DFT results

PBE gives rhombohedral LaFeO3 in R-3c (-1.5% biaxial strain in the (0001) plane) an atomic volume of 12.1 Å³ per atom. In experiments on unstrained LaFeO3 (Pnma), the volume is 12.10 Å³/atom (50 K, diffraction).
PBE gives ordered CoGe0.5Si0.5 in P21 (-0.5% uniaxial strain along [001]) a length of lattice vector a of 6.406 angstrom, a unit-cell parameter b of 4.536 angstrom, a c of 6.401 angstrom, a theoretical density of 7.806 g/cm^3, an average nearest-neighbour interatomic distance of 2.334 angstrom and a shortest Co–neighbor distance in the first coordination shell of 2.289 angstrom.
PBEsol predicts that ZrVN2 in Imm2 has a theoretical density of 6.833 g/cm^3, an average nearest-neighbour interatomic distance of 2.128 angstrom, a length of lattice vector a of 2.919 angstrom, a unit-cell parameter b of 5.562 angstrom, a c of 5.094 angstrom and a mean distance d_avg of the 6 nearest atoms from the Zr site of 2.208 angstrom.
r2SCAN predicts that HfSiC2 in P63mc (remark: doubtful: it includes the strain energy of another functional's geometry) has an enthalpy of formation of -0.17 eV/atom.